DFT results

r2SCAN+rVV10 predicts that W19S36 (space group R3) has a volume of 18.4 Å³/atom. DFT-r2SCAN gives VRh4Cd4Zn (space group Cmmm, no. 65) a density of 10.10 g/cm³, an energy above competing phases of 35 meV/atom, a cohesive energy of 3.52 eV/atom and a states at Fermi level of 0.45 per eV per atom. DFT-HSE06 gives CaPd3O4 (space group Pm-3n, no. 223) a calculated band gap of 0.34 eV. In the lab, it shows a band gap of 0.25 eV (cubic NaPt3O4-type, ceramic, transport measurements). G0W0 from r2SCAN predicts that Cs2TlAlF6 (space group Fm-3m, no. 225) has a calculated band gap by G0W0 of 8.97 eV. r2SCAN+rVV10 predicts that Ba2MgO3 (space group Immm) has a volume of 17.4 Å³/atom. DD-r2SCANH with spin-orbit coupling gives InGeSiAs (space group I212121, no. 24) a calculated band gap of 0.79 eV. r2SCAN+rVV10 predicts that LaAsTe (space group Pnma) has a density of 6.62 g/cm³, an energy above competing phases of -57 meV/atom and a cohesive energy of 4.77 eV/atom. DFT-r2SCAN gives In5Zr8N11 (space group P-3m1, no. 164) a volume of 15.4 Å³/atom. DFT-r2SCAN predicts that NaTl2Sr(BO3)3 (space group R3) has an energy of formation of -2.08 eV/atom. r2SCAN+rVV10 predicts that LiAg7Hg3Sn4TcTe8Se8 (space group P1) has an energy of formation of -0.20 eV/atom. DFT-r2SCAN predicts that Mg2PtGa (space group Fm-3m, no. 225) has a bulk modulus of 91 GPa. r2SCAN+rVV10 predicts that Cs2Au3 (space group Cmce, no. 64) has a volume of 30.9 Å³/atom. a Pourbaix diagram (r2SCAN, with tabulated energies of ions and oxides) predicts that Li2Pd2Be (space group I4/mmm, no. 139) (pH: 7) has a driving force to decompose in water at pH 7 and 0 V of 1.47 eV per atom, a share of its atoms other than O and H that dissolve or leave as gas at pH 7 and 0 V of 40 % and a volume of the solids with oxygen that it turns into at pH 7 and 0 V, over its own of 0.2. DFT-HSE06 predicts that LiHf2N3 (space group P-3m1, no. 164) has a calculated band gap of 2.88 eV. DD-r2SCANH with spin-orbit coupling predicts that Na2Lu4Si9ON16 (space group Cm, no. 8) has an excess of the least direct gap over the band gap by DD-r2SCANH of 0.69 eV. DFT-r2SCAN predicts that the (110) cubic calcium metatantalate surface has a surface energy of 1.26 J/m2.